Simulation summary

Compound, Symmetry, System, Theory, Remark, Result, experiment
TiP-type zirconium monophosphide, -, -, r²SCAN with the coupling to phonons, -, Sommerfeld constant from r2SCAN with any spin-orbit coupling correction included 1.92 mJ/(mol K²), -
orthorhombic Ti₄ScN₆, "Cmcm, no. 63", -, r2SCAN, -, theoretical band-gap energy 0.0 eV, -
Pb2P2Se6, P21/c, -, perturbation theory (r²SCAN), -, ε∞ (AMSET input) 9.3, -
cubic ytterbium dodecaboride (YbB₁₂), "Fm3̄m, no. 225", -, r2SCAN, -, atomic volume 8 Å³/atom, "volume 7.98 Å³/atom (160 K, diffraction)"
trigonal Al₂MgGe₂, "P3̄m1, no. 164", -, "r²SCAN, with independent particles", -, k_film(193 nm) 2.56; real part of the film's complex refractive index at 193 nm 0.61; film thickness required to reach an optical density of 3 at 193 nm 45 nm, -
Gd3InN, Pm-3m, -, r2SCAN, -, theoretical band-gap energy 0.0 eV, -
tetragonal Al₂BeSiN₄, "I4̄2m, no. 121", -, r2SCAN, -, elastic shear modulus 149 GPa; modulus of elasticity in tension 365 GPa, -
CuNiO2, C2/m, -, r²SCAN+U, -, bulk modulus B0 175 GPa, -
orthorhombic ZrCa₂O₄, "Pbam, no. 55", -, r2SCAN, -, low-frequency dielectric constant 19, -
Li2Ni2Si, R-3m, -, "r²SCAN, from the optical spectrum", -, Drude plasma frequency 5.64 eV, -
monoclinic Ti₂PbO₆, "C2/m, no. 12", -, Boltzmann equation in r²SCAN, -, "fraction of the phonon thermal conductivity carried by interband tunneling at 300 K (r2SCAN BTE) 8.80 %; anisotropy factor κ_lat(max)/κ_lat(min) at T = 300 K from the BTE with the r2SCAN meta-GGA 1.50; smallest principal value of the lattice thermal conductivity tensor at 300 K from the Boltzmann transport equation with r²SCAN 4.78 W/mK; mean phonon Γ/ω at 300 K (r2SCAN BTE) 3.06 %; BTE-calculated mean phonon thermal conductivity κph at 300 K using the r²SCAN functional 5.70 W/mK; isotropically averaged lattice contribution to the thermal conductivity for a crystallite size of 20 nm at 300 K (DFT, r2SCAN) 3.06 W/mK", -
alpha-sodium metavanadate, "C2/c, no. 15", -, r2SCAN, -, "largest eigenvalue of κ_lat (r2SCAN, phonon BTE, T = 300 K) 2.65 W/mK", -
wolframite-type scandium tantalate, "P2/c, no. 13", -, HSE06, -, theoretical band-gap energy 5.8 eV, -
monoclinic Al₂Cu₂Te₃Se, "C2, no. 5", -, "AMSET without the carriers' screening of phonons (r²SCAN's bands fitted to HSE06's, with spin-orbit coupling)", -, "relative contribution of polar optical phonons to hole scattering in the pure crystal at 600 K 96 %; p-type power factor anisotropy at 600 K (AMSET, best-axis peak over worst-axis value at the same doping) 1.2; maximum p-type power factor along the best axis at 600 K from AMSET 22.0 μW/(cm K²); electrical conductivity σ computed with AMSET for 10¹⁹ cm⁻³ hole doping at 600 K 53 S/cm; hole mobility at p = 10¹⁹ cm⁻³ and 600 K (AMSET) 33 cm²/(V s)", -
orthorhombic CdGdCsSe₃, "Cmcm, no. 63", -, HSE06, -, theoretical band-gap energy 3.1 eV, "band gap 2.54 eV (single crystal, (001) face)"
rhombohedral Pd₃Te₂Se₆, "R3̄, no. 148", -, r2SCAN, -, energy width of the hyperbolic regime 0.00 eV; C* 4; lightness in CIE L*a*b* colour space 71.7; CIE a* 1; b* value 4; minimum plasma frequency over polarization directions 2.69 eV, -
orthorhombic Fe₁₃Mn₃, "Amm2, no. 38", (031)-oriented surface, r2SCAN, -, surface energy 2.4 J m⁻², -
trigonal Bi₂CdMg₂, "P3m1, no. 156", -, r²SCAN+rVV10, -, elastic shear modulus 15 GPa; modulus of elasticity in tension 41 GPa, -
orthorhombic MoLaO₃, "Pnma, no. 62", "temperature: 300, mass of: La, mass: 88.9", "Boltzmann equation in r²SCAN+U, with La's mass set to 88.9", without scattering by spins, "b-axis κL at 300 K (r2SCAN+U, phonon BTE, one element's mass altered) 5.38 W/mK; r²SCAN+U Boltzmann transport lattice thermal conductivity κ_lat along c at 300 K with one element assigned a different mass 5.79 W/mK", -
LaWN3, R3c, -, DD-RSH-CAM with spin-orbit coupling, -, theoretical band-gap energy 1.7 eV, band gap 1.2 eV (powder)
SbO(AsO4), P212121, -, r2SCAN, -, magnetic moment 0.0 μB/atom, -
tetragonal GaGe₂Bi, "I4̄2d, no. 122", -, r²SCAN+rVV10, -, "thermal-conductivity-weighted median phonon mean free path at 300 K from r2SCAN BTE calculations 356.2 nm; four-phonon contribution to the total scattering rate of heat-carrying phonons at 300 K (BTE, r2SCAN) 10.9 %; gain in phonon thermal conductivity at 300 K on removing isotope scattering (r2SCAN with a dispersion correction) 1.52 %", -
HgCd4Te5, I-4, -, r²SCANh, -, theoretical band-gap energy 1.3 eV, "HgCd4Te5 (alloy, F-43m): band gap 1.05 eV (300 K, optical transmission)"
tetragonal InRbTe₂, "I4/mcm, no. 140", -, "G₀W₀@r²SCAN, with spin-orbit coupling where it matters, at 300 K", -, valence-band density of states mass from G₀W₀ 0.73 m₀, -